crystal & space group & system & method & result & observed \\
\hline
RuCoNiSi6 & P3m1 & - & PBE & a-axis lattice constant 3.839 Å; unit-cell edge length c 9.693 Å; density ρ 5.198 g/cm^3; mean distance to the closest neighbouring atom 2.333 Å & - \\
EuSr3Ta2O9 & P-3m1 & - & PBE+U & a-axis lattice constant 5.832 Å; unit-cell edge length c 7.977 Å & - \\
CaCr3V4O12 & P-1 & - & PBE+U & a-axis lattice constant 6.463 Å; lattice parameter b 6.509 Å; unit-cell edge length c 6.520 Å & - \\
InGa2AlSb2As2 & Cm & pressurized to 0.5 GPa & PBE & a-axis lattice constant 14.25 Å; lattice parameter b 4.299 Å; unit-cell edge length c 7.426 Å; density ρ 5.000 g/cm^3; mean distance to the closest neighbouring atom 2.558 Å; shortest Sb–neighbor distance in the first coordination shell 2.652 Å & - \\
Ba2CuTeO6 & I4/mmm & - & PBEsol & a-axis lattice constant 5.658 Å; unit-cell edge length c 8.320 Å; density ρ 7.004 g/cm^3; mean distance to the closest neighbouring atom 2.133 Å; shortest O–neighbor distance in the first coordination shell 1.932 Å; longest O bond length in the first coordination shell 2.044 Å & - \\
H2CoO2 & P-3m1 & - & r2SCAN+rVV10 & a-axis lattice constant 3.120 Å; unit-cell edge length c 4.512 Å; density ρ 4.057 g/cm^3; mean distance to the closest neighbouring atom 1.192 Å; shortest O–neighbor distance in the first coordination shell 0.968 Å; longest O bond length in the first coordination shell 0.968 Å & a = 3.178, c = 4.642 Å (293 K, neutron powder diffraction), density = 3.81 g/cm³ (β, C6 type) \\
6H-ZnS & P63mc & -3% uniaxial strain along [0001] & PBE & a-axis lattice constant 3.876 Å; unit-cell edge length c 18.31 Å; density ρ 4.075 g/cm^3; mean distance to the closest neighbouring atom 2.330 Å; shortest S–neighbor distance in the first coordination shell 2.328 Å; longest S bond length in the first coordination shell 2.353 Å & unstrained ZnS (6H, P63mc): a = 3.82, c = 18.71 Å, density = 4.099 g/cm³ \\
Ti2IrPtSi4 & Pm & uniaxially strained by +0.5% along [010] & PBE & a-axis lattice constant 4.670 Å; lattice parameter b 3.869 Å; unit-cell edge length c 6.494 Å; density ρ 8.429 g/cm^3; mean distance to the closest neighbouring atom 2.409 Å; shortest Ti–neighbor distance in the first coordination shell 2.383 Å & - \\
Ti6Fe16Sn7 & Fm-3m & - & PBE & a-axis lattice constant 12.31 Å & - \\
GeSi3 & Pm & (001) biaxial strain, ε = -3% & PBE & a-axis lattice constant 6.577 Å; lattice parameter b 3.806 Å; unit-cell edge length c 9.719 Å; density ρ 3.212 g/cm^3; mean distance to the closest neighbouring atom 2.339 Å; shortest Ge–neighbor distance in the first coordination shell 2.366 Å & - \\
indium & Pm-3m & - & PBE & a-axis lattice constant 3.071 Å & - \\
HfZr3O8 & P-4m2 & - & PBE & a-axis lattice constant 3.614 Å; unit-cell edge length c 10.54 Å; density ρ 7.001 g/cm^3; mean distance to the closest neighbouring atom 2.076 Å; shortest Hf–neighbor distance in the first coordination shell 2.068 Å; longest Hf bond length in the first coordination shell 2.068 Å & - \\
magnesium germanium nitride & R3m & (0001) biaxial strain, ε = +1.6% & PBEsol & a-axis lattice constant 3.251 Å; unit-cell edge length c 16.10 Å; density ρ 4.225 g/cm^3; mean distance to the closest neighbouring atom 1.888 Å; shortest Mg–neighbor distance in the first coordination shell 2.010 Å; longest Mg bond length in the first coordination shell 2.143 Å & unstrained MgGeN2 (Pna21): density = 4.41 g/cm³ (X-ray density, X-ray powder diffraction) \\
GaAlN2 & P3m1 & (0001) biaxial strain, ε = +1.5% & PBE & a-axis lattice constant 3.221 Å; unit-cell edge length c 15.29 Å; density ρ 4.523 g/cm^3; mean distance to the closest neighbouring atom 1.936 Å; shortest Al–neighbor distance in the first coordination shell 1.909 Å; longest Al bond length in the first coordination shell 1.943 Å & - \\
Fe3Co & P4/mmm & - & PBEsol & a-axis lattice constant 3.967 Å; unit-cell edge length c 2.789 Å; density ρ 8.566 g/cm^3; mean distance to the closest neighbouring atom 2.425 Å & - \\
Ti7Co6B8 & P6/m & - & PBE & a-axis lattice constant 8.808 Å; unit-cell edge length c 3.142 Å & - \\
IrPtSi2 & P21/m & (001) biaxial strain, ε = -3.6% & PBE & a-axis lattice constant 5.276 Å; lattice parameter b 3.451 Å; unit-cell edge length c 6.294 Å; density ρ 12.85 g/cm^3; mean distance to the closest neighbouring atom 2.409 Å; shortest Si–neighbor distance in the first coordination shell 2.394 Å & - \\
CoNi3Si8 & Cmmm & uniaxially strained by +2% along [001] & PBE & a-axis lattice constant 7.653 Å; lattice parameter b 10.66 Å; unit-cell edge length c 3.907 Å; density ρ 4.790 g/cm^3; mean distance to the closest neighbouring atom 2.326 Å; shortest Si–neighbor distance in the first coordination shell 2.308 Å & - \\
ZrTaCSi & R3m & pressurized to 9 GPa & PBE & a-axis lattice constant 3.174 Å; unit-cell edge length c 19.84 Å; density ρ 8.989 g/cm^3; mean distance to the closest neighbouring atom 2.326 Å; shortest C–neighbor distance in the first coordination shell 2.173 Å; longest C bond length in the first coordination shell 2.265 Å & - \\
Ti4MoCN4 & Imm2 & - & PBE & a-axis lattice constant 3.012 Å; lattice parameter b 4.270 Å; unit-cell edge length c 15.22 Å; density ρ 6.030 g/cm^3; mean distance to the closest neighbouring atom 2.125 Å; shortest Mo–neighbor distance in the first coordination shell 2.135 Å & - \\
TaNbO4 & Cmmm & pressurized to 10 GPa & PBEsol & a-axis lattice constant 6.895 Å; lattice parameter b 6.905 Å; unit-cell edge length c 2.840 Å; density ρ 8.296 g/cm^3; mean distance to the closest neighbouring atom 1.984 Å; shortest Nb–neighbor distance in the first coordination shell 1.995 Å & - \\
ZrSn3S8 & C2/m & uniaxially strained by +0.5% along [010] & PBE+D3(BJ) & a-axis lattice constant 23.84 Å; lattice parameter b 3.673 Å; unit-cell edge length c 6.362 Å; density ρ 4.331 g/cm^3; mean distance to the closest neighbouring atom 2.573 Å; shortest S–neighbor distance in the first coordination shell 2.560 Å & - \\
TiSnO4 & P-3m1 & at 2 GPa & PBE & a-axis lattice constant 6.063 Å; unit-cell edge length c 9.955 Å; density ρ 2.417 g/cm^3; mean distance to the closest neighbouring atom 1.844 Å; mean distance between the titanium site and the 4 closest atoms 1.818 Å & - \\
zinc-blende SnC & F-43m & - & PBE & a-axis lattice constant 5.089 Å; density ρ 6.587 g/cm^3; mean distance to the closest neighbouring atom 2.204 Å; shortest C–neighbor distance in the first coordination shell 2.204 Å; longest C bond length in the first coordination shell 2.204 Å & - \\
zinc metasilicate & Ibam & uniaxially strained by -1.2% along [001] & PBE & a-axis lattice constant 9.489 Å; lattice parameter b 11.12 Å; unit-cell edge length c 5.466 Å; density ρ 3.258 g/cm^3; mean distance to the closest neighbouring atom 1.700 Å; shortest Si–neighbor distance in the first coordination shell 1.634 Å & unstrained ZnSiO3 (amorphous): density = 3.86 g/cm³ (glass) \\
Y2Sc3AlN6 & C2/m & - & PBE & a-axis lattice constant 5.673 Å; lattice parameter b 9.706 Å; unit-cell edge length c 5.647 Å; density ρ 4.830 g/cm^3; mean distance to the closest neighbouring atom 2.220 Å; β (conventional cell) 110.4 deg & - \\
Ir4Cd & R-3m & (0001) biaxial strain, ε = +0.75% & r2SCAN & a-axis lattice constant 2.785 Å; unit-cell edge length c 34.05 Å; density ρ 19.19 g/cm^3; mean distance to the closest neighbouring atom 2.715 Å; shortest Cd–neighbor distance in the first coordination shell 2.785 Å; longest Cd bond length in the first coordination shell 2.899 Å & - \\
W3MoSe8 & Pmm2 & (010) biaxial strain, ε = +1.5% & rev-vdW-DF2 & a-axis lattice constant 3.352 Å; lattice parameter b 12.98 Å; unit-cell edge length c 5.807 Å; density ρ 8.404 g/cm^3; mean distance to the closest neighbouring atom 2.553 Å; shortest Se–neighbor distance in the first coordination shell 2.548 Å & - \\
SnSiO4 & C2221 & - & PBE & a-axis lattice constant 7.432 Å; lattice parameter b 7.441 Å; unit-cell edge length c 7.573 Å; density ρ 3.343 g/cm^3; mean distance to the closest neighbouring atom 1.693 Å & - \\
Sn4S7Se & Cm & (100) biaxial strain, ε = -3% & PBE+D3(BJ) & a-axis lattice constant 13.48 Å; lattice parameter b 3.580 Å; unit-cell edge length c 12.39 Å; density ρ 4.869 g/cm^3; mean distance to the closest neighbouring atom 2.561 Å; shortest Se–neighbor distance in the first coordination shell 2.666 Å & - \\
Ag6GaSb & Pmm2 & uniaxially strained by -0.75% along [100] & r2SCAN & a-axis lattice constant 4.692 Å; lattice parameter b 6.105 Å; unit-cell edge length c 5.083 Å; density ρ 9.565 g/cm^3; mean distance to the closest neighbouring atom 2.883 Å; shortest Ag–neighbor distance in the first coordination shell 2.860 Å & - \\
Pt3Zn3Sn2 & Pmm2 & - & PBEsol & a-axis lattice constant 4.067 Å; lattice parameter b 5.715 Å; density ρ 12.50 g/cm^3; mean distance to the closest neighbouring atom 2.641 Å; shortest Sn–neighbor distance in the first coordination shell 2.781 Å & - \\